DFT results

tetragonal SnAlMg₄ (#123), (101)-oriented surface, 7.7 Å thick film; MS-B86bl (remark: doubtful: it includes the strain energy of another functional's geometry); surface energy 0.45 J/m²
hcp Hf (P63/mmc), (0001) surface, 7.5 Å film; PBEsol; calculated band gap 0.00 eV [experiment: bulk Hf (P63/mmc): band gap = 0 eV (a metal, no gap)]
Pd₃V, (111) film, ≈11 Å thick, Pd → Pt substitution at the outermost Pd sites; optB88-vdW; density of states within about 0.2 eV of the Fermi level 1.022 states/eV per atom; spin polarisation near the Fermi level 67.99 %; largest spin moment on one atom 1.421 μB
hexagonal BeLiAs (#186), (11-20)-oriented surface, 5.8 Å thick film; rev-vdW-DF2; ionization potential 4.66 eV
CaZn3F8 (Cm), neutral F vacancy (site 5 of 8), 36-atom cell, from the pure elements; HSE06 (remark: doubtful: it includes the strain energy of another functional's geometry); formation energy 6.03 eV
monoclinic Sn₈IrCoRu₂Ca₄ (#8); r²SCAN; formation energy -0.45 eV per atom
Ca6Cu14MgZn2Ag (R3m); PET-OMAD-S (machine-learned potential); bulk modulus 74 GPa
Ge2Si10H3, sheet, with F for the outermost H; r²SCAN; ionization potential 6.91 eV
tetragonal Al₅Mn₂Sc (#139), (100)-oriented surface, 3.9 Å thick film; r²SCAN; net magnetic moment 0.97 μB per atom
MgRh4Se8 (F-43m), (001) surface, 15.6 Å film; PBEsol; work function 5.34 eV
monoclinic In₂Mg₄AsPN₈ (#6); PBEsol; bulk modulus 145 GPa
monoclinic Al₃Sc₂Ge₂ (#12), (100)-oriented surface, 9.6 Å thick film; HSE06; calculated band gap 0.00 eV
tetragonal AgRuSc₄ (#123), Pt_Ru defect, on 1 of 4 sublattice sites; PET-MAD-S 1.6 (machine-learned potential); substitution energy -1.33 eV
monoclinic SnAu₂BaSe₂S₂ (#5); HSE06; density 6.257 g/cm³; mean distance to the nearest neighbour 2.497 Å; lattice constant a 10.71 Å; lattice constant b 8.311 Å; lattice constant c 6.669 Å; β of the conventional cell 128.7 °
FeCo6Pd (P3m1); HSE12; calculated band gap 0.00 eV
MnCoTe2 (P-4m2), sheet, 1 layer; HSE06 (remark: doubtful: it includes the strain energy of another functional's geometry); formation energy -0.24 eV per atom
monoclinic MoWSTe₃ (#11), sheet, number of layers: 1; LDA (remark: doubtful); ionization potential 5.50 eV
hexagonal In₃NiRh₂Y₃ (#189), (10-10)-oriented surface, 19.3 Å thick film; HSE06 (remark: doubtful: it includes the strain energy of another functional's geometry); surface energy 1.39 J/m²
TaWS3Se (P1), Cl substituting for Se (next to 2 Ta and 1 W), 1 in 4; r2SCAN+D3(BJ); lattice constant a 3.265 Å; lattice constant b 5.671 Å; lattice constant c 12.80 Å; mean distance from the doped site to its 3 nearest neighbours 2.500 Å; change in volume per atom -1.021 %
Ni6Ag2CoCu3Sn4 (Cm); r²SCAN; density of states within about 0.4 eV of the Fermi level 0.546 states/eV per atom; spin polarisation near the Fermi level -11.02 %; largest spin moment on one atom 1.836 μB
rhombohedral ReIn₆O₁₂ (#148), Va_O⁰ defect (3-fold site), supercell of 38 atoms; r²SCAN (remark: doubtful); largest spin moment on one atom 1.693 μB
Sc2NiAs (Amm2), (010) surface, 9.1 Å film; r2SCAN+rVV10; density of states within about 0.2 eV of the Fermi level 0.823 states/eV per atom
CaPdZn2Ge (Imm2), (100) surface, 8.3 Å film; TASK (remark: doubtful); density of states within about 0.2 eV of the Fermi level 0.311 states/eV per atom
CoPd, (10-10) film, about 9 Å thick ({211} on the underlying cubic axes); TM; work function 4.78 eV
monoclinic ordered Si₀.₅Ge₀.₃₇₅Sn₀.₁₂₅ (#5), Pb_Sn defect, on 1 of 6 sublattice sites; HSE06; substitution energy 0.75 eV
tetragonal ZnRu₄Ti₅ (#123); PBEsol; bulk modulus 203 GPa
westerveldite (FeAs), (001)-oriented surface, 11.8 Å thick film; BEEF-vdW (remark: not the ground state); net magnetic moment 0.44 μB per atom
AgZn2MnS4 (I-42m); PBEsol+DMFT; largest lasting moment of a d shell in the paramagnet 4.045 μB; largest instantaneous moment of a d shell 4.160 μB
triclinic ordered Mg₀.₇₅Zn₀.₂₅Ga (#2), Mg_Ga⁰ defect, supercell of 32 atoms; HSE12s; density of states within about 0.4 eV of the Fermi level 0.305 states/eV per atom
CmO2 (Fm-3m), (311) surface, 9.7 Å film; LDA+U (remark: doubtful); work function 5.43 eV
InGaPSb (P3m1), S substituting for P, 1 in 9; r²SCAN; lattice constant a 4.275 Å; lattice constant c 6.957 Å; mean distance from the doped site to its 4 nearest neighbours 2.630 Å; change in volume per atom 1.150 %
Bi₂Te₃, sheet; HSE12; ionization potential 5.81 eV